Simulation summary

hexacarbonylchromium (Pnma) by DFT-PBEsol -> volume 18.3 Å^3/atom; vs experimental value: volume = 15.90 Å³/atom (diffraction)
cubic nickel diselenide by BEEF-vdW -> lattice parameter a 6.017 angstrom; vs experimental value: a = 5.95 Å (pyrite type)